* clinopyroxene calcium magnesium metasilicate, ion: Mn2+, site: Ca: a hybrid's calculation of manganese's light (HSE06 ΔSCF on r²SCAN+U's structure, scaled to measurement) photon energy of Mn(II) emission 2.17 eV
* tetragonal Zr₄NbTe₄(310) surface (space group I4/m): DFT-r2SCAN WF 3.46 eV
* HfSe5 (space group Cmcm): r²SCAN+D4 interlayer slip barrier per unit area 2.50 meV/Å², interlayer slip barrier (harder-to-shear interface if there are two) 2.50 meV/Å²
* orthorhombic Pd₆Au₅Bi(011) surface (space group Immm): RPBE WF 4.34 eV
* rhombohedral nickel stannate (space group R3̄): r²SCAN+U mass loss as O₂ in the first decomposition step 7.1 %
* orthorhombic BaDyCuTe₃ (space group Cmcm): r²SCAN+rVV10 elongation of the Wulff polyhedron 1.007, equilibrium crystal shape (ECS) flatness 1.1, area fraction of the dominant facet family in the Wulff shape 45 %, weighted surface energy γ̄ (Wulff shape) 0.52 J m-2, formation energy of a 5 nm nanoparticle -1.342 eV atom⁻¹, particle sphericity from the Wulff construction 0.90
* tetragonal AgIn₂AlAs₂Te₂ (space group P4̄m2): G0W0 with spin-orbit coupling calculated energy band gap 0.75 eV
* κ-Zr₉Mo₄B(101̄0) surface: DFT-r2SCAN (remark: on the first side of (10−10), N next to Zr, H to Mo and Zr) adsorption energy ΔE_ads of NH₃ dissociated into neighboring fragments, calculated with r2SCAN -2.38 eV
* WC-type niobium mononitride, dilute Ge impurity: DFT-r2SCAN enthalpy of solution of Ge substituting for N 4.33 eV, N-site substitutional solution enthalpy of Ge at solute saturation 4.78 eV, volume change per Ge atom substituting for N 13.4 Å^3
* hexagonal Ti₄SiN₂(101̄1) surface (space group P6₃/mmc): DFT-r2SCAN WF 3.61 eV
* Ba2ZnMoO6 (space group Fm-3m): DFT-r2SCAN atomic volume 13.3 Å³ per atom
* hexagonal La₃AgSiSe₇ (space group P6₃): G0W0 with spin-orbit coupling calculated energy band gap 2.50 eV
* GaAlN2 (space group Pna21), neutral Ga vacancy, Ga-rich: DFT-r2SCAN energy of formation 7.54 eV
* tetragonal YPd₅Ga₂(001) surface (space group I4/mmm): DFT-r2SCAN WF 4.37 eV
* perovskite-type EuRh₃B: r²SCAN+rVV10 atomic volume 14.8 Å³ per atom; vs lab value: volume 14.69 Å³/atom (diffraction)
* TiGeTe4 (space group Cmc21): DFT-HSE06 calculated energy band gap 0.73 eV
* Al2SeS2 (space group Cc): DFT-r2SCAN density ρ 2.85 g/cc, energy relative to competing phases 10 meV/atom, energy of cohesion 4.28 eV atom⁻¹
* spinel-type HgAl₂Se₄(311) surface: DFT-r2SCAN surface energy σ 0.37 J m-2
* orthorhombic AgCd₂GaSe₂S₂ (space group Fmm2): r²SCAN+rVV10 density ρ 5.25 g/cc, energy relative to competing phases 18 meV/atom, energy of cohesion 3.21 eV atom⁻¹
* cubic K₃AsSe₃ (space group P2₁3), neutral missing arsenic atom, As-rich: r²SCAN+rVV10 energy of formation 2.28 eV
* LaPd2Ga2 (space group P4/nmm), (100) surface: DFT-r2SCAN surface energy σ 1.16 J m-2
* trigonal Pb₂Bi₂Te₅ (space group P3̄m1): HSE06+D3 calculated smallest direct gap 0.81 eV, calculated E_g^SOC 0.14 eV, density ρ 8.37 g/cc, energy relative to competing phases 4 meV/atom; vs lab value: Pb2Bi2Te5 (Pb2Bi2Se5 type, P-3m1): density 8.1 g/cm³ (film, from lattice parameters, electron diffraction)
* inverse Heusler Fe2CoSi (space group F-43m), (110) surface: RPBE (remark: on (110), next to Co and Fe) RPBE activation energy for N₂ dissociation from the gas phase 1.69 eV, ΔE‡(N₂* dissociation, RPBE) 2.06 eV, E_TS for N₂ dissociation in RPBE 1.69 eV
* ZnGa2GeN4 (space group Pmn21): DFT-HSE06 calculated smallest direct gap 3.19 eV, calculated E_g^SOC 3.19 eV; vs lab value: ZnGa2GeN4 (alloy, P63mc): band gap 3.02 eV